{"compound": "Hf4CN3", "space_group": "Pmmm, no. 47", "method": "TM", "calculated electronic band gap [eV]": 0.00}
{"compound": "titania (TiO2)", "space_group": "C2/m, no. 12", "system": "lattice parameters set to ZrO2 values", "method": "DFT (PBEsol)", "calculated electronic band gap [eV]": 1.96, "lab value": "unstrained TiO2 (phase not stated): band gap = 3.0 eV (bulk)"}
{"compound": "ordered Zn0.5Cd0.5Se", "space_group": "Cm, no. 8", "system": "at 1 gigapascals", "method": "DFT (PBEsol)", "calculated electronic band gap [eV]": 0.78, "lab value": "Zn0.5Cd0.5Se (alloy, F-43m) at ambient pressure: band gap = 2.1 eV (experimental value quoted from Adachi's 2009 compilation)"}
{"compound": "Ca2AlGaTa2O10", "space_group": "C2, no. 5", "method": "HISS+SOC", "calculated electronic band gap [eV]": 6.24}
{"compound": "Pb3Sn3S2Se4", "space_group": "P-3m1, no. 164", "system": "+2.25% uniaxial strain parallel to [1-100]", "method": "HISS+SOC", "calculated electronic band gap [eV]": 0.00}
{"compound": "AgNbSe3", "space_group": "Cmcm", "method": "HSEsol", "calculated electronic band gap [eV]": 0.00}
{"compound": "SO3", "space_group": "P21/c", "method": "GW (G0W0 from HSE06)", "calculated electronic band gap [eV]": 9.68}
{"compound": "AgZrZnSn", "space_group": "Pmmm, no. 47", "method": "hybrid DFT (HSE06)", "calculated electronic band gap [eV]": 0.00}
{"compound": "Mg3Zn4S5Se2", "space_group": "R3m, no. 160", "method": "r2SCAN0+SOC", "calculated electronic band gap [eV]": 3.89}
{"compound": "ScBrCl2", "space_group": "P1, no. 1", "method": "evGW@r2SCAN", "calculated electronic band gap [eV]": 7.34}
{"compound": "TiNi2Pt2", "space_group": "C2/m, no. 12", "method": "hybrid DFT (HSE06)", "calculated electronic band gap [eV]": 0.00}
{"compound": "Ga3AlB3N7", "space_group": "R3m, no. 160", "system": "at 4 gigapascals", "method": "optB88-vdW", "calculated electronic band gap [eV]": 2.94}
{"compound": "NaGaGe", "space_group": "P6_3/mmc, no. 194", "system": "lattice parameters set to NaGaSi values", "method": "hybrid DFT (HSE06)", "calculated electronic band gap [eV]": 0.69}
{"compound": "Au", "space_group": "Fm-3m", "system": "+1.5% uniaxial strain along [001]", "method": "WC", "calculated electronic band gap [eV]": 0.00, "lab value": "unstrained Au (Fm-3m): band gap = 0 eV (a metal, no gap)"}
{"compound": "CdPb3Te4", "space_group": "Pmm2, no. 25", "system": "lattice parameters set to CdHg3Te4 values", "method": "DFT-LDA", "calculated electronic band gap [eV]": 0.00}
{"compound": "Ga2AlP3", "space_group": "P3m1, no. 156", "system": "lattice parameters set to Ga2AlAs3 values", "method": "hybrid DFT (HSE06)", "calculated electronic band gap [eV]": 1.85}
{"compound": "MgZn2SSe2", "space_group": "P3m1, no. 156", "method": "WC", "calculated electronic band gap [eV]": 0.00}
{"compound": "BaMgTiSe4", "space_group": "P4/nbm, no. 125", "method": "hybrid DFT (HSE06)", "calculated electronic band gap [eV]": 2.86}
{"compound": "ZrTiCo2Cu2In2", "space_group": "P-4m2, no. 115", "system": "ε_biax = +1.6% in the (110) plane", "method": "HSE12s+SOC", "calculated electronic band gap [eV]": 0.00}
{"compound": "Ti3Sn2S5Se5", "space_group": "P3m1, no. 156", "system": "at 4 gigapascals", "method": "HSE12", "remark": "doubtful", "calculated electronic band gap [eV]": 0.36}
{"compound": "half-Heusler VCoGe", "method": "hybrid DFT (HSE06)", "calculated electronic band gap [eV]": 1.62}
{"compound": "CuIn2", "space_group": "P4/nmm, no. 129", "system": "lattice parameters set to AuIn2 values", "method": "r2SCAN+SOC", "calculated electronic band gap [eV]": 0.00}
{"compound": "RbKCdS2", "space_group": "I-4m2", "method": "M06-SX", "calculated electronic band gap [eV]": 2.04}
{"compound": "inverse Heusler Fe2CoSi", "space_group": "F-43m, no. 216", "system": "ε_biax = -0.75% in the (001) plane", "method": "HISS", "calculated electronic band gap [eV]": 0.00}